Simulation summary

Within GGA-PBEsol, ordered Ti0.75Zr0.25O2 (P-4m2) (constrained to the Hf3ZrO8 lattice) is found to have a CBM effective mass of 0.79 m_e.

Al2PbO4 (Cc) (constrained to the PbGa2O4 lattice) was studied in GGA-PBE, where its direction-averaged hole mass mh (harmonic mean) equals 2.151 m_e.

Within GGA-PBE, ordered MgTe0.25Se0.75 (P-43m) is found to have a volume per atom of 29 Å3/atom.

Within r²SCAN, Pb2SbVO6 (Amm2) is found to have a formation energy from the elements of -1.7 eV/atom.

A two-dimensional crystal of Bi2S3 (constrained to the Bi2Se3 lattice) was studied in GGA-PBEsol, where its CBM effective mass equals 0.17 m_e.

Within GGA-PBEsol, TiO2(B) (biaxially strained by +1.5% in the (100) plane) is found to have a longest Ti bond length in the first coordination shell of 2.142 Å and a relative change in the (100) interplanar spacing of -1.504 %.

Within DFT-LDA, O3-CoLiO2 (+1.5% strain applied along the [0001] axis) is found to have a strain energy Es of 1.044 meV/atom and a tension-positive uniaxial stress of 3.016 GPa.

Within r²SCAN, ZrNb2N3 (P2/m) is found to have a volume per atom of 11 Å3/atom.

Within TPSS, Co6MoAl (P4/mmm) is found to have a computed band gap of 0.0 eV.

TiSnO2S (Pmm2) was studied in DFT-LDA (remark: doubtful), where its c equals 4.046 Å.

Within vdW-DF-C09, ordered Hf0.25Zr0.75N (Cmmm) is found to have a formation energy from the elements of -2.3 eV/atom.

Cs2PbSnBr6 (P4/mmm) (+2.4% biaxial strain in the (110) plane) was studied in GGA-PBE, where its strain energy Es equals 4.309 meV/atom and its mean biaxial stress (tension positive) equals 0.658 GPa.

Within GGA-PBEsol, LaNi3 (R-3m) (+1% biaxial strain in the (0001) plane) (remark: doubtful) is found to have a DOS within ~0.4 eV of EF of 0.831 states/eV per atom.

zinc-blende ZnO was studied in GGA-PBE, where its computed min. direct gap equals 0.631 eV. Measurements on ZnO (F-43m) find a band gap of 3.27 eV (zinc blende).

Within PBE0, TaCuS3 (Pnma) (biaxially strained by +1.2% in the (001) plane) is found to have a computed min. direct gap of 1.953 eV. In the lab, TaCuS3 (Pnma) shows an optical gap of 1.0 eV (roughly, at an unstated temperature, by diffuse reflectance, on a powder).

ZrTe2 (P-3m1) (under biaxial strain of +1.5% in the (0001) plane, other dimensions fixed) was studied in DFT-LDA, where its min. optical phonon freq. at Γ (imag. as negative) equals 103.3 cm^-1.

A two-dimensional crystal of ordered W0.5Mo0.5S1.5Se0.5 (uniaxial strain εyy = +0.8%, y in-plane and ⊥ shortest lattice vector) was studied in Stillinger-Weber (force field), where its strain energy Es equals 0.627 meV/atom and its σ2D (uniaxial, tensile positive) equals 0.860 N/m.

InMg3 (Pm-3m) (constrained to the Ag3In lattice) was studied in GGA-PBEsol, where its DOS within ~0.2 eV of EF equals 0.348 states/eV per atom, its Fermi velocity averaged over the Fermi surface equals 9.941 10⁵ m/s, its intraband plasma frequency ωp (isotropic average) equals 7.929 eV and its direction-averaged resistivity scaling figure of merit (ρ0λ) equals 8.806 10⁻¹⁶ Ω m².

Ni4Ta4Si7 (I4/mmm) was studied in GGA-PBE, where its volume per atom equals 13 Å3/atom.

Within GGA-PBEsol, Pd2TeSe3 (P21) (+1% uniaxial strain along [001]) is found to have a longest Se bond length in the first coordination shell of 2.668 Å and an average lateral strain of -0.361 %.

Within SCAN, ordered ZnGa0.5Al1.5O4 (Cm) (remark: doubtful) is found to have a direction-averaged hole mass mh (harmonic mean) of 1.560 m_e.

PtMo3 (Pm-3m) was studied in r²SCAN (remark: doubtful), where its Fermi velocity averaged over the Fermi surface equals 6.434 10⁵ m/s.

Ti2La3N3O4 (I-4m2) (+2% [110] uniaxial strain, lateral dimensions fixed) was studied in GGA-PBE, where its mean nearest-neighbour distance equals 2.163 Å, its min. Ti–1NN distance equals 1.932 Å and its longest Ti bond length in the first coordination shell equals 2.009 Å.

Within LAK, ZrTi2VSi4 (Pmm2) (remark: doubtful: the k-mesh, or the interpolation on it, may be too coarse) is found to have a DOS within ~0.2 eV of EF of 0.460 states/eV per atom.